crystal & space group & case & observed & method & remark & result \\
\hline
PdCaSr$_2$Ba & P4/mmm, No. 123 & - & - & MACE-MPA-0 (machine-learned potential) & - & formation energy -0.28 eV/atom \\
MgZn3O4 & P-4m2 & - & Mg0.25Zn0.75O (alloy, wurtzite, P63mc): band gap = 3.8 eV (film, 300 K, optical absorption) & r2SCANh & - & calculated band gap 2.59 eV \\
Rb2NaRhI4Br2 & C2/m & at 1 GPa & - & r2SCAN & - & longest distance from Rb to its first shell of neighbours 3.924 Å; change in volume -9.032 % \\
GaAlZn$_4$Y$_6$ & C2/m, No. 12 & - & - & PBEsol & - & volume 22.0 Å³/atom \\
YSbO3 & R3m & - & - & PBEsol & - & hole mass (harmonic mean over directions) 2.092 m_e; shear modulus (Hill average) 23.95 GPa; Young's modulus (Hill average) 64.47 GPa; highest zone-centre vibration of the computed cell 700.2 cm⁻¹; Poisson's ratio (Hill average) 0.346; longitudinal speed of sound in a polycrystal 4.541 km/s \\
hcp Ir & P63/mmc & +2.4% biaxial strain in the (11-20) plane & - & MEAM (force field) & - & lowest optical phonon at the zone centre (negative if imaginary) 133.5 cm⁻¹ \\
PtSSe & Pmn21 & - & - & vdW-DF3-opt2 & - & volume 20.4 Å³/atom \\
Ca2NiPt3 & R-3m & - & - & HSE06 & - & bulk modulus 130 GPa \\
Sc$_2$CuLiSe$_4$ & I$\bar{4}$2m, No. 121 & - & - & HSE06 & - & density 3.889 g/cm³; mean distance to the nearest neighbour 2.514 Å; lattice constant a 5.935 Å; lattice constant c 11.55 Å; mean distance from the Sc site to its 4 nearest neighbours 2.573 Å \\
LaAg2GeSi & I4mm & - & - & r2SCAN & - & lowest optical phonon at the zone centre (negative if imaginary) 77.88 cm⁻¹ \\
CrNiCuS$_4$ & I222, No. 23 & - & - & HSE06 & doubtful: it includes the strain energy of another functional's geometry & energy of mixing from Cu2CrS4 and Ni2CrS4 in the I-42m structure 10.22 meV/atom \\
Mg2Hg4Se5Te & P3m1 & - & - & r2SCAN & without LO-TO splitting & highest zone-center phonon frequency 284 cm-1 \\
B1 PbSe & - & (110) biaxial strain, ε = -0.5% & unstrained PbSe (rocksalt, Fm-3m): smallest direct gap = 0.29 eV (300 K) & vdW-DF-cx & - & calculated smallest direct gap 0.437 eV \\
In$_2$Na$_2$TeSe$_3$ & C2, No. 5 & in the unit cell of Ag$_2$In$_2$TeSe$_3$ & - & LAK & - & calculated smallest direct gap 2.335 eV \\
SnMg$_3$Se$_4$ & Cmmm, No. 65 & - & - & r2SCAN & - & density 4.703 g/cm³; mean distance to the nearest neighbour 2.766 Å; lattice constant a 7.998 Å; lattice constant b 11.26 Å; lattice constant c 3.978 Å; mean distance from the Mg site to its 6 nearest neighbours 2.786 Å \\
Pt2Pd & I4/mmm & - & - & HISS & - & volume 14.9 Å³/atom \\